{"formula": "cubic SrTiO3", "sg": "Pm-3m", "case": "Si_O, 1 of 24 replaced", "lab value": "undoped SrTiO3 (Pm-3m): band gap = 3.2 eV (bulk)", "xc": "M05-2X", "remark": "doubtful", "theoretical largest eigenvalue gap in the neighborhood of the Fermi level [eV]": 2.974}
{"formula": "CuSO4", "case": "neutral V_O (2-fold site) in a sheet, calculated in a cell of 24 atoms", "xc": "TM", "theoretical largest eigenvalue gap in the neighborhood of the Fermi level [eV]": 3.073, "theoretical ε(lowest unoccupied) − ε(highest occupied) [eV]": 0.720}
{"formula": "GaAs", "case": "Br dopant on an As site, substituted fraction x = 1/27", "lab value": "undoped GaAs (F-43m): band gap = 1.4 eV (300 K)", "xc": "HSE", "theoretical largest eigenvalue gap in the neighborhood of the Fermi level [eV]": 1.097}
{"formula": "cubic LiInRh4O8", "sg": "F-43m", "case": "neutral V_O (next to 1 In and 3 Rh), calculated in a cell of 28 atoms", "xc": "DD-r2SCANH", "theoretical largest eigenvalue gap in the neighborhood of the Fermi level [eV]": 2.055, "theoretical ε(lowest unoccupied) − ε(highest occupied) [eV]": 2.055}
{"formula": "monoclinic ordered PbS0.75Te0.25", "sg": "Pm", "xc": "PBE0", "theoretical largest eigenvalue gap in the neighborhood of the Fermi level [eV]": 1.445, "theoretical ε(lowest unoccupied) − ε(highest occupied) [eV]": 1.445}
{"formula": "orthorhombic Zn3V2O8", "sg": "Cmce", "case": "Co_Zn (site 1 of 2), 1 of 6 replaced", "lab value": "undoped Zn3V2O8 (Cmce): band gap = 2.96 eV (powder, UV-vis absorption edge with integrating sphere)", "xc": "HSEsol", "theoretical largest eigenvalue gap in the neighborhood of the Fermi level [eV]": 3.690, "theoretical ε(lowest unoccupied) − ε(highest occupied) [eV]": 3.690, "total spin magnetic moment of the cell [μ_B]": 3, "highest spin moment of any atom [μ_B]": 2.679}
{"formula": "monoclinic Cs2TlSb", "sg": "P2_1/m", "case": "In_Tl, 25% In doping", "xc": "HSE", "theoretical largest eigenvalue gap in the neighborhood of the Fermi level [eV]": 0.826, "theoretical ε(lowest unoccupied) − ε(highest occupied) [eV]": 0.826}
{"formula": "orthorhombic AgC2N3", "sg": "Pnma", "case": "Mg_Ag, 1 of 8 replaced", "xc": "GGA-PBEsol", "remark": "doubtful: the cell isn't fully relaxed", "theoretical largest eigenvalue gap in the neighborhood of the Fermi level [eV]": 1.772, "theoretical ε(lowest unoccupied) − ε(highest occupied) [eV]": 0.222}
{"formula": "monoclinic ordered Hg0.5Zn0.5S0.75Se0.25", "sg": "Pm", "case": "neutral V_Zn (next to 3 S and 1 Se), calculated in a cell of 32 atoms", "xc": "revPBE0", "theoretical largest eigenvalue gap in the neighborhood of the Fermi level [eV]": 1.637, "theoretical ε(lowest unoccupied) − ε(highest occupied) [eV]": 0.000, "total spin magnetic moment of the cell [μ_B]": 0.000, "highest spin moment of any atom [μ_B]": 0.004}
{"formula": "orthorhombic SrGa2Se2Te2", "sg": "Cccm", "case": "neutral Sr_Te, calculated in a cell of 28 atoms", "xc": "HISS", "remark": "doubtful", "theoretical largest eigenvalue gap in the neighborhood of the Fermi level [eV]": 0.733}
{"formula": "monoclinic ordered InSe0.125S0.875", "sg": "Pm", "case": "Br_S (site 1 of 7), 1 of 14 replaced", "xc": "HSE", "theoretical largest eigenvalue gap in the neighborhood of the Fermi level [eV]": 1.324, "theoretical ε(lowest unoccupied) − ε(highest occupied) [eV]": 0.000}
{"formula": "monoclinic Zn3Mo2O9", "sg": "P2_1/m", "case": "Pb_Mo (site 2 of 2), 1 of 4 replaced", "xc": "HISS", "remark": "doubtful", "theoretical largest eigenvalue gap in the neighborhood of the Fermi level [eV]": 1.923}